Calculated properties

Cd4PbTe5 (space group R-3m, rhombohedral) (at 1.5 GPa) was studied in HSE, where its theoretical energy band gap equals 0.00 eV.

SeO2 (space group Pmc2_1, orthorhombic) (-1% biaxial strain in the (010) plane) was studied in DSH, where its theoretical minimum direct energy gap equals 6.865 eV and its median optical transition energy E_med equals 10.18 eV.

Within PBEsol+D3(BJ), SeS (space group P1, triclinic) (+3% biaxial strain in the (001) plane) (remark: doubtful) is found to have a hole effective mass mh* harmonically averaged over directions of 0.930 mₑ.

Ba2SrCdTe4 (space group Imma) (Imma order with 46% unlike pairs) was studied in HSE, where its theoretical energy band gap equals 1.61 eV.

Within GGA-PBEsol, NaCl-type MgSe is found to have a maximum phonon frequency at Γ (simulation cell) of 329.2 cm⁻¹.

Mg2ScWO6 (space group R3, rhombohedral) (R3 order with 75% unlike pairs) was studied in SOGGA, where its D(E) averaged from about 0.4 eV below to about 0.4 eV above EF equals 0.536 states/eV per atom.

Within SOGGA11, AgFeI4 (space group C2, monoclinic) (remark: doubtful: it includes the strain energy of another functional's geometry) is found to have a ΔEf of -0.02 eV/atom.

Within HSE, B1 InN (at 1 GPa) is found to have an average volume per atom of 12.4 Å^3/atom. Experimentally, InN (P63mc) at ambient pressure has a volume of 15.39 Å³/atom (diffraction).

CoPtPd2Si5 (space group P3m1) (+3% uniaxial strain along [0001]) was studied in HSEsol+SOC, where its D(E) averaged from about 0.2 eV below to about 0.2 eV above EF equals 0.261 states/eV per atom and its uniaxial normal stress (compression negative) equals 3.406 GPa.

Within r²SCAN, In3PAsSb (space group Pm, monoclinic) (-3.6% uniaxial strain along [100]) is found to have a lattice constant a of 7.319 Å, a unit cell dimension b of 4.442 Å, a length of lattice vector c of 10.77 Å, a density of 5.426 g/cm3, an average distance from each atom to its closest neighbor of 2.615 Å and a shortest Sb nearest-neighbour distance of 2.762 Å.

Pb3ZnSSe3 (space group Amm2, orthorhombic) (at 1 GPa) was studied in r²SCAN, where its average volume per atom equals 27.3 Å^3/atom.

CoPd5 (space group R32, rhombohedral) was studied in MS-PBEl, where its magnetic moment equals 0.67 Bohr magnetons per atom.